DFT results

Within SevenNet-l3i5 (machine-learned potential), the titanium tungsten hafnium silicide TiW2HfSi4 (Pmm2) is found to have a cell volume per atom of 15.7 Å³ per atom.
InAu2Sb3 (P3m1) (at 1.5 GPa) was studied in DFT (PBE), where its cell volume per atom equals 30.9 Å³ per atom.
ordered Hg0.8Zn0.2Te (I-4m2) (under biaxial strain of +0.75% in the (110) plane) was studied in PET-OMAD-S (machine-learned potential), where its cell volume per atom equals 33.4 Å³ per atom.
Within WC, the titanium niobium nitride TiNb7N8 (Cmmm) is found to have a cell volume per atom of 10.5 Å³ per atom.
Within PBE+D3(BJ), In2SbBi (P4mm) (pressure: 6 GPa) is found to have a cell volume per atom of 25.5 Å³ per atom.
the barium zirconium titanium oxide Ba2ZrTiO6 (P4/mmm) was studied in MACE-MPA-0 (machine-learned potential), where its cell volume per atom equals 14.3 Å³ per atom.
Within DFT (PBEsol), alpha-LiFeO2-type LiInO2 (under biaxial strain of -1.5% in the (001) plane) is found to have a cell volume per atom of 10.9 Å³ per atom.
zinc-blende InP (F-43m) (-1% biaxial strain in the (001) plane) was studied in PET-OMAD-S+D3(BJ) (machine-learned potential), where its cell volume per atom equals 24.5 Å³ per atom. Experiment gives unstrained InP (F-43m) a volume of 25.41 Å³/atom (diffraction).
zincblende CdS was studied in DFT (PBE), where its cell volume per atom equals 25.9 Å³ per atom. In the lab, it shows a volume of 24.81 Å³/atom (diffraction).
BiS2 (Pa-3) was studied in r2SCAN+D3(BJ), where its cell volume per atom equals 25.1 Å³ per atom.
Within PET-OMAD-S (machine-learned potential), the tungsten oxide WO3 (P-42_1m) (under biaxial strain of -1.5% in the (001) plane) is found to have a cell volume per atom of 13.8 Å³ per atom. When unstrained WO3 (P21/c) is measured, the volume is 13.24 Å³/atom (diffraction).
Within DFT (PBEsol), Sb2FeGaO6 (R3) (-2% biaxial strain in the (0001) plane) is found to have a cell volume per atom of 12.0 Å³ per atom.
Pb3C2Ge (I-4m2) was studied in DFT (PBEsol), where its cell volume per atom equals 23.3 Å³ per atom.
Ta5Ni intermetallic (Cmmm) (pressure: 7.5 GPa) was studied in EAM (force field), where its cell volume per atom equals 16.1 Å³ per atom.
the silver thallium telluride AgTlTe (Pnma) was studied in DFT (PBEsol), where its cell volume per atom equals 26.8 Å³ per atom. When AgTlTe (Pnma) is measured, the volume is 27.44 Å³/atom (diffraction).
Within AM05, Ir3Al intermetallic (Pm-3m) is found to have a cell volume per atom of 13.9 Å³ per atom.
the barium lead hafnium oxide BaPbHf2O6 (P4/mmm) (pressure: 5 GPa) was studied in DFT (PBE), where its cell volume per atom equals 14.2 Å³ per atom.
Within DFT (PBE), ordered NiSi0.25Ge0.75 (R3) is found to have a cell volume per atom of 12.8 Å³ per atom.
Within MACE-MPA-0 (machine-learned potential), the lead copper cadmium oxide Pb2CuCdO4 (P4/mmm) (pressure: 6 GPa) is found to have a cell volume per atom of 15.8 Å³ per atom.
HfZr2CN2 (I4mm) was studied in MACE-MPA-0 (machine-learned potential), where its cell volume per atom equals 12.2 Å³ per atom.
Within DFT (PBE), ordered Ge0.1875Si0.8125 (Pm) (under biaxial strain of -1.5% in the (001) plane) is found to have a cell volume per atom of 20.6 Å³ per atom.
the tin chloride SnCl4 (P2/c) was studied in PBE+D3(BJ), where its cell volume per atom equals 27.5 Å³ per atom.
PdNi intermetallic (R-3m) (under biaxial strain of +1.5% in the (0001) plane) was studied in MEAM (force field), where its cell volume per atom equals 13.4 Å³ per atom.
Si5C3 (P-43m) (under biaxial strain of +3% in the (001) plane) was studied in PET-OMat-S (machine-learned potential), where its cell volume per atom equals 13.2 Å³ per atom.
Within DFT (PBEsol), pyrochlore Cd2Ta2O7 is found to have a cell volume per atom of 12.7 Å³ per atom. When it is measured, the volume is 12.71 Å³/atom (diffraction).
the lithium scandium tantalum telluride Li2ScTaTe4 (P2/m) was studied in DFT (PBE), where its cell volume per atom equals 24.3 Å³ per atom.
Within GFN1-xTB (tight binding), PbSi3C2Ge2 (Cmm2) is found to have a cell volume per atom of 17.3 Å³ per atom.
Within PBE+D3(BJ), Bi5SbTe6 (P3m1) is found to have a cell volume per atom of 33.2 Å³ per atom.
PbSi5C4Ge2 (R3) was studied in DFT (r2SCAN), where its cell volume per atom equals 14.7 Å³ per atom.
Within PET-OMat-S (machine-learned potential), L12 TaIr3 (Pm-3m) is found to have a cell volume per atom of 15.1 Å³ per atom. As measured, it has a volume of 14.67 Å³/atom (diffraction).
Within DFT (PBEsol), the gadolinium nickel silicide GdNi2Si3 (P6/mmm) is found to have a cell volume per atom of 14.0 Å³ per atom.
the lead titanium oxide PbTiO3 (R3m) was studied in PBE+U, where its cell volume per atom equals 12.9 Å³ per atom. Measurements on PbTiO3 (P4mm) find a volume of 12.63 Å³/atom (diffraction).